DFT results

We ran PET-OMat-S (machine-learned potential) on Li₂PdO₂ [Immm] (biaxially strained by +1% in the (100) plane) and found that its atomic volume is 11 Å^3/atom. In experiments on unstrained Li2PdO2 (Immm), the volume is 10.41 Å³/atom (diffraction).
When Li₅TaSe₅ [C2/m] is calculated with DFT-PBE, the mean first-shell distance ⟨R⟩ for the Se site is 2.627 angstrom.
We ran DFT-PBEsol on Tl2Y2S3O [Pm] and found that its E_f is -1.7 eV atom⁻¹.
When CrSeO₃F [P2₁/c] is calculated with DFT (r2SCAN), the magnetic moment per atom is 0.5 μB/atom.
When NaCrAsO4 [P-1] is calculated with DFT (r2SCAN), the magnetic moment per atom is 0.6 μB/atom.
When rock-salt titanium nitride [Fm-3m] is calculated with DFT-PBEsol, the Debye temperature from elastic wave velocities is 949.6 K, the elastic modulus C11 is 557.9 GPa, the elastic modulus C12 is 227.9 GPa, the elastic modulus C13 is 122.1 GPa, the elastic modulus C33 is 650.9 GPa and the elastic modulus C44 is 172.4 GPa. Measurements on it find a Debye temperature of 636 K (B1, calorimetric, computed per mole of metal atoms, not per mole of all atoms, low-temperature specific heat), a C11 of 631 GPa (cubic), a C12 of 171 GPa (cubic) and a C44 of 163 GPa (cubic).
When Ge5SiN8 [I-4] (+1% biaxial strain in the (001) plane) is calculated with DFT (LDA), the computed smallest direct gap is 2.074 eV.
We ran rSCAN on GeSi₂C₂Sn [P3m1] and found that its density of states N(E) averaged over approximately EF ± 0.2 eV is 0.110 states/eV per atom.
When Ga₂SeS [P6₃mc] (under uniaxial strain of +2% in the [1-100] direction) is calculated with PBE+D3, the orientationally averaged effective hole mass (harmonic average) is 0.288 m₀, the strain energy is 2.646 meV per atom and the axial stress under uniaxial loading (tensile positive) is 1.653 GPa.
When CoAg [P2/m] is calculated with EAM (force field) (remark: without LO-TO splitting), the top zone-centre optical mode is 246 cm⁻¹.
We ran SevenNet-0 (machine-learned potential) on CoFeNi6 [Cmmm] and found that its atomic volume is 11 Å^3/atom.
When ScBa₂TaO₆ [Amm2] is calculated with TPSS, the atomic volume is 14 Å^3/atom.
We ran GW (G₀W₀@PBE) on Cu₂ScGaO₄ [P-3m1] and found that its computed smallest direct gap is 2.892 eV.
When SnGeSi₄O₁₂ [C2] (biaxially strained by -0.8% in the (001) plane) is calculated with rigid-ion Morse (force field), the strain energy is 0.409 meV per atom and the avg. in-plane stress (+ = tension) is -0.570 GPa.
When ZrTi₃O₈ [Cm] (biaxially strained by +1.6% in the (100) plane) is calculated with rigid-ion Morse (force field), the atomic volume is 13 Å^3/atom.
We ran LAK on Ta3V3N4 [P4mm] (remark: doubtful: it includes the strain energy of another functional's geometry) and found that its E_f is -1.0 eV atom⁻¹.
When lanthanum vanadite [Pm-3m] is calculated with DFT (LDA) (remark: not the ground state; doubtful), the maximum local spin moment is 0.000 μB. Measurements on LaVO3 (distorted perovskite) find an ordered moment of 1.3 μB (for V, 4.2 K, neutron diffraction).
When NbMoS₄ [P2/m] is calculated with GFN1-xTB (tight binding) (remark: without LO-TO splitting), the top zone-centre optical mode is 371 cm⁻¹.
We ran DFT (r2SCAN) on tin [P6₃/mmc] and found that its atomic volume is 35 Å^3/atom. In experiments on Sn (I41/amd), the volume is 27.05 Å³/atom (diffraction).
When wurtzite copper(I) chloride [P6₃mc] is calculated with DFT-PBEsol, the atomic volume is 18 Å^3/atom. In experiments on it, the volume is 21.25 Å³/atom (diffraction).
When MgSiSb2 [R3m] is calculated with PET-OMAD-S (machine-learned potential) (remark: doubtful: it includes the strain energy of another functional's geometry), the E_f is 0.1 eV atom⁻¹.
We ran DFT (LDA) on CaCu5-type LaCu₅ [P6/mmm] and found that its density of states N(E) averaged over approximately EF ± 0.2 eV is 0.693 states/eV per atom.
When selenium [P3₁21] is calculated with PET-MAD-S 1.6+D3(BJ) (machine-learned potential) (remark: doubtful: it relaxed to a cell whose proportions differ from the given one's by over 8%), the G_VRH is 8.03 GPa, the Hill-averaged Young's modulus is 19.90 GPa, the elastic modulus C11 is 14.71 GPa, the elastic modulus C12 is 4.55 GPa, the elastic modulus C13 is 8.78 GPa and the elastic modulus C33 is 68.31 GPa. Experimentally, it has a shear modulus of 6.46 GPa (gray), a Young's modulus of 23.4 GPa (hexagonal, isotropic average from single-crystal elastic constants, ultrasonics), a C11 of 18.7 GPa (hexagonal, single crystal, 300 K), a C12 of 7.1 GPa (hexagonal, single crystal, 300 K), a C13 of 25.2 GPa (trigonal, single crystal, 298 K) and a C33 of 76.1 GPa (trigonal, single crystal, 298 K).
We ran hybrid DFT (HSE06) on In₃GaAs₄ [P-43m] (same cell size and shape as In₃GaP₄) and found that its computed smallest direct gap is 1.346 eV. Experiment gives unstrained In0.75Ga0.25As (alloy, F-43m) a band gap of 0.57 eV (12 K, band-to-band photoluminescence peak).